BaMg2Sb2 (space group #164) by r²SCAN → atomic volume 32.6 Å³ per atom [measured: volume 31.92 Å³/atom (diffraction)]
Na2PdTe (space group P63/mmc) by r²SCAN → E_form -0.66 eV atom⁻¹
RbPdF3 (space group Pm-3m) by PBEsol → optical permittivity ε_opt 23.26, lowest zone-centre optical mode frequency 80 1/cm, frequency of the highest optical mode at the Γ point (LO–TO splitting included) 450 1/cm
ScPtGa4 (space group #63) by r²SCAN → E_form -0.61 eV atom⁻¹
ZnWTe2Cl2 (space group #156) by HSE06 → computed lowest direct bandgap 1.45 eV
CsAgCl2 (space group Cmcm) by rev-vdW-DF2 → E_form -1.37 eV atom⁻¹
InOs2O6 (space group #136) by r²SCAN → ρ 9.54 g cm⁻³, energy relative to the most stable decomposition products 9 meV per atom, atomisation energy per atom 5.24 eV atom⁻¹, total density of states (TDOS) at EF 0.29 per eV per atom
InSb (space group P63/mmc) by r²SCAN → E_form -0.02 eV atom⁻¹ [measured: InSb (F-43m): formation enthalpy -30.5 kJ/mol, or -0.158 eV/atom (298.15 K)]
Cu2SnS4 (space group #166), element: Sn by r²SCAN → site-to-site spread in ¹¹⁹Sn isomer shift (δ_max − δ_min) 0.00 mm/s, quadrupolar splitting (QS) of tin-119 0.08 mm/s
KAgFeTe2 (space group #119) by r2SCAN+rVV10 → net magnetization 0.00 μ_B/atom
NiTc2O8 (space group #147) by a test of r2SCAN's magnetic order (no splitting calculated) → HSE06 mean altermagnetic band splitting 0.000 eV
In4SbAs3 (space group I-42m) by HSE06 → computed band gap Eg 0.32 eV
CsLuCl4 (space group #88) by PBE → E_form -2.18 eV atom⁻¹
Cs2CoF5 (space group #42) by r²SCAN → E_form -2.62 eV atom⁻¹
Cs3LaCl6 (space group R3) by r2SCAN0 → computed band gap Eg 7.51 eV
RbBe2CN3 (space group #15) by r2SCAN+rVV10 → net magnetization 0.00 μ_B/atom